Calculated properties

Q: What does SevenNet-l3i5 (machine-learned potential) give for Heusler VRu₂Ga (remark: without LO-TO splitting)?
A: The highest Γ-point phonon frequency is 221 cm⁻¹.

Task: estimate the r2SCAN result for Y₂CuNi (space group P4/mmm).
Answer: density of states within about 0.2 eV of the Fermi energy 0.686 states/eV per atom, orientationally averaged unscreened plasma frequency 5.647 eV, intraband plasma frequency ωp (E ∥ ab) 5.705 eV, unscreened plasma frequency along c 5.528 eV, orientationally averaged ρλ figure of merit 8.895 10⁻¹⁶ Ω m² and ρλ perpendicular to the c-axis 8.615 10⁻¹⁶ Ω m²

Task: estimate the r²SCAN+rVV10+SOC result for Mg3Cd (space group Pm-3m).
Answer: theoretical bandgap energy 0.00 eV

Q: What does r2SCAN give for PtSnSb (space group Pmn2₁)?
A: The mass per unit volume is 10.24 g/cc, the avg. NN distance rNN is 2.672 Å, the a-axis lattice constant is 3.813 Å, the b-axis lattice constant is 5.509 Å, the cell length c is 6.726 Å and the average of the 6 shortest interatomic distances from the Pt site is 2.683 Å.

Q: What does HSE06 give for K₂AgSbO₄ (space group I4̄) (+2% biaxial strain in the (001) plane, other dimensions held)?
A: The theoretical Eg^dir is 2.593 eV, the total energy per atom referenced to zero strain is 4.450 meV/atom and the mean in-plane stress σ∥ (positive = tensile) is 1.780 GPa.

Q: What does r2SCAN give for Ti5Pd (space group P4/mmm) (remark: without LO-TO splitting)?
A: The highest Γ-point phonon frequency is 270 cm⁻¹.

Task: estimate the r2SCAN result for ZrTiGeSi₃ (space group C2).
Answer: average of the 10 shortest interatomic distances from the Zr site 2.790 Å

Q: What does LDA give for AgHg2InSe4 (space group I-42m)?
A: The average volume per atom is 27.1 Å^3/atom.

Task: estimate the r2SCAN result for Ta₂W₂Co (space group I4/mmm) (remark: not the ground state; without LO-TO splitting).
Answer: highest Γ-point phonon frequency 214 cm⁻¹

Q: What does HSEsol give for HfNi₂Si₂ (space group I4/mmm) (at 5 GPa)?
A: The minimum optical phonon frequency ω_min at the Γ point (imaginary modes negative) is 155.2 cm⁻¹.

Q: What does r2SCAN give for CsSrAs (space group P4/nmm)?
A: The average volume per atom is 41.6 Å^3/atom.

Task: estimate the DD-r²SCANH result for cinnabar (HgS) (+3% biaxial strain in the (0001) plane).
Answer: theoretical bandgap energy 2.63 eV
As measured, unstrained HgS (red HgS, P3121) has a band gap of 2.1 eV.

Q: What does r2SCAN give for Ta₈CoSi₃ (space group P422) (remark: without LO-TO splitting)?
A: The highest Γ-point phonon frequency is 440 cm⁻¹.

Q: What does PBEsol give for Rb₂SnCl₆ (space group P3̄m1)?
A: The heat of formation is -1.54 eV per atom.
Measurements on Rb2SnCl6 (Fm-3m) find a formation enthalpy of -1529 kJ/mol, or -1.761 eV/atom (powder, 298 K, solution calorimetry).

Task: estimate the r2SCAN result for chalcopyrite MgSiP₂ (space group I4̄2d).
Answer: average volume per atom 20.8 Å^3/atom
When it is measured, the volume is 20.65 Å³/atom (diffraction).

Q: What does HSE06 give for Mg2Ti2Au2AgZn (space group P-4m2)?
A: The density of states within about 0.2 eV of the Fermi energy is 0.303 states/eV per atom.

Q: What does mBEEF give for ScAlN2 (space group C2/m)?
A: The theoretical Eg^dir is 2.239 eV.

Q: What does HSE12s+SOC give for SrNiCu₂ (space group R3̄m)?
A: The theoretical bandgap energy is 0.00 eV.

Q: What does HSE06 give for Ge₇Si₅C₂ (space group R3m)?
A: The average volume per atom is 18.6 Å^3/atom.

Task: estimate the r2SCAN result for La2Au (space group R-3m) (on the lattice of La2Rh).
Answer: density of states within about 0.2 eV of the Fermi energy 1.099 states/eV per atom, average vF 3.438 10⁵ m/s, orientationally averaged unscreened plasma frequency 3.561 eV, intraband plasma frequency ωp (E ∥ ab) 3.517 eV, unscreened plasma frequency along c 3.649 eV and orientationally averaged ρλ figure of merit 16.09 10⁻¹⁶ Ω m²

Task: estimate the HSE06 result for InGa2Al3As4Sb2 (space group Cm).
Answer: heat of formation -0.39 eV per atom

Task: estimate the r²SCAN+D3(BJ) result for Hg₃GeO₄ (space group P1).
Answer: shear modulus (VRH average) 16.62 GPa, Hill Young's modulus EH 44.06 GPa, ν (Hill average) 0.326, longitudinal wave speed cL in a polycrystal 2.704 km/s and aggregate shear-wave velocity VS 1.375 km/s

Task: estimate the r2SCAN result for Zr2PtNiGe2 (space group P-4m2).
Answer: electron effective mass 0.76 mₑ

Q: What does PET-OMat-S (machine-learned potential) give for Pt (space group R-3m)?
A: The energy relative to fcc is 37.11 meV/atom.

Q: What does DD-RSH-CAM give for In₄SnO₈ (space group C2/m) (-1.6% uniaxial strain along [001])?
A: The theoretical Eg^dir is 4.141 eV.

Q: What does optB88-vdW give for PtAu3 (space group C2/m) (+2.4% biaxial strain in the (001) plane)?
A: The average vF is 7.948 10⁵ m/s, the total energy per atom referenced to zero strain is 5.603 meV/atom and the mean in-plane stress σ∥ (positive = tensile) is 1.893 GPa.

Task: estimate the HSE06 result for SnGe (space group P6̄m2) (-3% uniaxial strain along [0001]).
Answer: theoretical bandgap energy 0.00 eV

Q: What does MS0 give for BeZnCd₄Te₆ (space group Cm)?
A: The theoretical Eg^dir is 1.417 eV.

Task: estimate the PBEsol result for MgPt5 (space group Cmmm) (+1.5% uniaxial strain along [100]).
Answer: minimum optical phonon frequency ω_min at the Γ point (imaginary modes negative) 91.64 cm⁻¹

Task: estimate the PBEsol result for MgTi2Cr (space group P4/mmm) (on the lattice of MgTi2Mo).
Answer: density of states within about 0.2 eV of the Fermi energy 1.130 states/eV per atom and average vF 2.067 10⁵ m/s

Q: What does r2SCAN give for InGa₃Al₂Sb₆ (space group C222)?
A: The average volume per atom is 30.0 Å^3/atom.

Task: estimate the r²SCAN+D3(BJ)-ATM result for KRbH₂F₄ (space group I422) (at 4 GPa).
Answer: ε(0) 5.4